Computed values

compound, symmetry, system, measured, method, volume per atom [Å3/atom]
cristobalite-type BAsO4, I-4, +1.5% biaxial strain in the (001) plane, unstrained BAsO4 (I-4): volume = 11.26 Å³/atom (diffraction), PET-OMat-S (machine-learned potential), 12
hexagonal ZnSe, -, -0.8% axial strain in the [0001] direction, unstrained ZnSe (P63mc): volume = 22.39 Å³/atom (diffraction), PBE, 24
WMo2Si6, #21, biaxially strained by +3% in the (010) plane, -, PBEsol, 14
ordered PbS0.5Se0.5, #12, -, -, PBEsol, 27